DFT results

## L12 TiPd3 [Pm-3m]
HSE06 results
ΔHf: -0.8 eV atom⁻¹
experiment: TiPd3 (P63/mmc): formation enthalpy -260 kJ/mol

## Ag4BaIn4Sr3 [Pm, #6]
PBEsol results
ΔHf: -0.4 eV atom⁻¹

## Sr2PdPtAg2Ge4 [C222]
AM05 results
remark: doubtful: it includes the strain energy of another functional's geometry
ΔHf: -0.5 eV atom⁻¹

## PdCu7 [Fm-3m]
MS-PBEl results
ΔHf: 0.0 eV atom⁻¹